orthorhombic GaO in Pnnm, #58; r²SCAN+rVV10; net magnetization: 0.00 μB per atom
rhombohedral Ni3CdInS2 in R-3m, #166; PBEsol; volumetric mass density: 7.09 g/cc; electronic DOS g(E_F): 0.48 per eV per atom
orthorhombic Li3CuZn2Te3Se in Cmc2_1, #36; HSE06; atomic volume: 23.2 Å³/atom
orthorhombic AgTcO4 in Pmn2_1, #31; PBEsol; calculated minimum direct band gap: 1.95 eV
SnNb2O6 in C2/c; r2SCAN; average electron effective mass: 2.36 m_e
cubic Rb2TlBiF6 in Fm-3m, #225; HSE06; calculated minimum direct band gap: 3.87 eV
orthorhombic BiNbO4 in Cmcm, #63; r2SCAN; atomic volume: 13.4 Å³/atom [observed: BiNbO4 (P-1): volume = 13.55 Å³/atom (diffraction)]
rhombohedral TcRh in R-3m, #166; PBEsol; volumetric mass density: 12.16 g/cc; electronic DOS g(E_F): 1.16 per eV per atom
benitoite-type BaTiGe3O9; r²SCAN, for one domain at 0 K; unsigned longitudinal piezoelectric modulus d in the c direction: 0.0 pC/N
BaTaNbO6 in Pmc21; r2SCAN; volumetric mass density: 6.74 g/cc; atomization energy per atom: 6.92 eV atom⁻¹
beta-ZnMoO4; r2SCAN (remark: without LO-TO splitting); ω_max(Γ): 878 cm⁻¹ [observed: highest zone-centre phonon = 878 cm⁻¹ (powder, FT-Raman)]
CuIrO2 in R-3m; r2SCAN; volumetric mass density: 9.78 g/cc; decomposition energy ΔE_d (compound minus competing phases): 174 meV per atom; atomization energy per atom: 4.74 eV atom⁻¹